Computed values

Q: What does DFT-HSE06 give for Mg2ZrPbO6 (R3)?
A: The average volume per atom is 12 Å³/atom.

Q: What does DFT-PBEsol give for Mg2LaBiO6 (R3)?
A: The average volume per atom is 13 Å³/atom.

Q: What does WC give for Ge3SSeTe (Cm)?
A: The average volume per atom is 23 Å³/atom.

Task: estimate the PET-OMAD-S (machine-learned potential) result for Sc3Pd2In4 (P-6).
Answer: average volume per atom 20 Å³/atom

Q: What does PET-OMat-S+D3(BJ) (machine-learned potential) give for C2H10N2OSe3W (P21/c) (remark: doubtful: it relaxed to a cell whose proportions differ from the given one's by over 8%)?
A: The average volume per atom is 12 Å³/atom.

Q: What does HSEsol give for LaPt2Ga2 (P4/nmm)?
A: The average volume per atom is 19 Å³/atom.

Task: estimate the DFT-r2SCAN result for NbFe3 (Pm-3m) (remark: doubtful).
Answer: average volume per atom 13 Å³/atom

Task: estimate the PBEsol+D3 result for sodium indate (R-3m) (-2.4% strain applied along the [1-100] axis).
Answer: average volume per atom 12 Å³/atom

Task: estimate the PET-OMat-S (machine-learned potential) result for CuAgHgSiSe2Te2 (C2).
Answer: average volume per atom 28 Å³/atom

Task: estimate the PET-OMAD-S (machine-learned potential) result for tetragonal TlInTe2 (I4/mcm).
Answer: average volume per atom 32 Å³/atom
When it is measured, the volume is 32.38 Å³/atom (diffraction).

Task: estimate the DFT-PBEsol result for sodium antimony disulfide (C2/m) (under biaxial strain of +3% in the (001) plane).
Answer: average volume per atom 23 Å³/atom
When unstrained NaSbS2 (P-1) is measured, the volume is 23.95 Å³/atom (diffraction).

Task: estimate the DFT-r2SCAN result for Hf2Ti2MoIr3 (I-4m2) (under biaxial strain of -0.5% in the (001) plane).
Answer: average volume per atom 16 Å³/atom

Task: estimate the DFT-r2SCAN result for MgPb3Se2Te2 (Cmm2).
Answer: average volume per atom 32 Å³/atom

Task: estimate the HISS result for Ru2CoAgAl6 (Amm2).
Answer: average volume per atom 14 Å³/atom

Q: What does DFT-r2SCAN give for potassium hexaboride (Pm-3m)?
A: The average volume per atom is 11 Å³/atom.

Q: What does CHGNet 0.3.0 (machine-learned potential) give for AuCu (Pm-3m)?
A: The average volume per atom is 15 Å³/atom.
Measurements on AuCu (P4/mmm) find a volume of 14.39 Å³/atom (diffraction).